Calculated properties

crystal	symmetry	system	method	remark	result	measured
orthorhombic CuGeO3	-	substitutional selenium on the germanium site, dopant: Se, 25%	DFT-HSE06	not the ground state	computed largest gap near EF 3.026 eV; computed ε(lowest unoccupied) − ε(highest occupied) 3.026 eV; total magnetization of the cell 4 μ_B; maximum atom-resolved spin moment 0.791 μ_B	undoped CuGeO3 (Pmma): optical gap = 3.5 eV (roughly, at an unstated temperature, from the absorption edge)
cubic MgAc2NiO6	Fm-3m, No. 225	substitutional sulfur on the oxygen site, sublattice concentration 1/24	DFT-r2SCAN	-	computed largest gap near EF 0.839 eV; computed ε(lowest unoccupied) − ε(highest occupied) 0.839 eV	-
monoclinic HfZrGe2O8	Pm, No. 6	substitutional gallium on the germanium site (site 2 of 2), sublattice concentration 1/8	r2SCAN+D3(BJ)	-	computed largest gap near EF 2.930 eV; computed ε(lowest unoccupied) − ε(highest occupied) 0.000 eV	-
tetragonal GdBi2O4Cl	P4/mmm, No. 123	substitutional tellurium on the chlorine site, sublattice concentration 1/4	DFT-HSE06	doubtful: the run may have ended in a false, metastable or unconverged electronic or spin state	computed largest gap near EF 1.495 eV; computed ε(lowest unoccupied) − ε(highest occupied) 0.000 eV; total magnetization of the cell 28 μ_B	undoped GdBi2O4Cl (P4/mmm): band gap = 2.34 eV (powder, diffuse reflectance)
rhombohedral Zn7S6Se	R3m, No. 160	neutral sulfur vacancy defect (site 2 of 6), 42-site supercell	DFT-r2SCAN	-	computed largest gap near EF 1.796 eV; computed ε(lowest unoccupied) − ε(highest occupied) 1.796 eV	-
monoclinic SnSi5Ge6	P2, No. 3	-	DFT-HSE06	-	computed largest gap near EF 1.010 eV; computed ε(lowest unoccupied) − ε(highest occupied) 1.010 eV	-
M-type YTaO4	-	-	DFT-HSE06	-	computed largest gap near EF 5.737 eV; computed ε(lowest unoccupied) − ε(highest occupied) 5.737 eV	optical gap = 5.0 eV (single crystal, absorption edge from Tauc plots of polarized transmittance)
chalcostibite CuSbS2	Pnma	In substituting for Sb, 1 in 8	DFT-HSE06	-	computed largest gap near EF 1.139 eV; computed ε(lowest unoccupied) − ε(highest occupied) 1.139 eV	CuSbS2 (Pnma): optical gap = 1.5 eV (surface oxidised to antimony oxide, optical measurements)
Cd2HgSeTe2	Cm	neutral Cd-on-Hg antisite, 36-atom cell	DD-r2SCANH	-	computed largest gap near EF 1.106 eV; computed ε(lowest unoccupied) − ε(highest occupied) 1.106 eV	-
β-SeO2	Pmc21	V substituting for Se (site 2 of 2), 1 in 8	DFT-HSE06	-	computed largest gap near EF 3.801 eV; computed ε(lowest unoccupied) − ε(highest occupied) 3.801 eV; total magnetization of the cell 1 μ_B; maximum atom-resolved spin moment 1.060 μ_B	-
orthorhombic SrCuInS3	Cmcm, No. 63	neutral indium-on-strontium antisite defect, 36-site supercell	AM05	-	computed largest gap near EF 0.502 eV; computed ε(lowest unoccupied) − ε(highest occupied) 0.000 eV	-
YFBr2	-	neutral fluorine vacancy defect in a sheet, 36-site supercell	DFT-HSE06	-	computed largest gap near EF 3.560 eV; computed ε(lowest unoccupied) − ε(highest occupied) 1.392 eV; total magnetization of the cell 1 μ_B; maximum atom-resolved spin moment 0.070 μ_B	-
Mg3WO6	P21/c	V substituting for W, 1 in 4	DSH	-	computed largest gap near EF 2.597 eV; total magnetization of the cell 1 μ_B; maximum atom-resolved spin moment 0.336 μ_B	-
monoclinic Zn2GeSiN4	Pm, No. 6	neutral zinc vacancy defect (3-fold site), 32-site supercell	DFT-HSE06	-	computed largest gap near EF 2.039 eV; computed ε(lowest unoccupied) − ε(highest occupied) 0.168 eV	-
monoclinic ordered InP0.5As0.5	Cm, No. 8	neutral arsenic-on-indium antisite defect (site 2 of 4), 32-site supercell	DFT-HSE06	-	computed largest gap near EF 0.517 eV; computed ε(lowest unoccupied) − ε(highest occupied) 0.517 eV	-
orthorhombic Cu2FeSiSe4	Fmm2, No. 42	substitutional aluminum on the silicon site, sublattice concentration 1/4	DFT-HSE06	-	computed largest gap near EF 1.393 eV; computed ε(lowest unoccupied) − ε(highest occupied) 0.000 eV	-
cubic V2Si2O7	Fd-3m, No. 227	-	DFT-PBEsol	-	computed largest gap near EF 0.587 eV; computed ε(lowest unoccupied) − ε(highest occupied) 0.587 eV	-
trigonal Ga8N5P3	P3m1, No. 156	-	DFT-HSE06	-	computed largest gap near EF 0.233 eV; computed ε(lowest unoccupied) − ε(highest occupied) 0.233 eV	-
HfGeO4	I41/amd	neutral H interstitial, 36-atom cell	DD-RSH-CAM	-	computed largest gap near EF 3.783 eV; computed ε(lowest unoccupied) − ε(highest occupied) 2.998 eV; total magnetization of the cell 1 μ_B; maximum atom-resolved spin moment 0.307 μ_B	-
tetragonal BeGaAlSe4	I-4, No. 82	substitutional lead on the aluminum site, sublattice concentration 1/8	WC	doubtful: the moment doesn't fit the electron count, so bands are partly filled on this k-mesh	computed largest gap near EF 0.649 eV; computed ε(lowest unoccupied) − ε(highest occupied) 0.000 eV	-
rhombohedral KLi6BiO6	R-3m, No. 166	neutral oxygen vacancy defect, 28-site supercell	mBJ	-	computed largest gap near EF 1.734 eV; computed ε(lowest unoccupied) − ε(highest occupied) 1.734 eV	-
VOF2	Pnn2	N substituting for O, 1 in 8	DFT (LDA)	-	computed largest gap near EF 1.506 eV; computed ε(lowest unoccupied) − ε(highest occupied) 0.137 eV	-
orthorhombic BeSiN2	Pna2_1, No. 33	substitutional zinc on the silicon site, sublattice concentration 1/8	DFT-r2SCAN	-	computed largest gap near EF 5.185 eV; computed ε(lowest unoccupied) − ε(highest occupied) 0.109 eV	-
Cd3Zn4Se7	R3	neutral Cd vacancy, 42-atom cell	DFT-HSE06	-	computed largest gap near EF 1.935 eV; computed ε(lowest unoccupied) − ε(highest occupied) 0.000 eV	-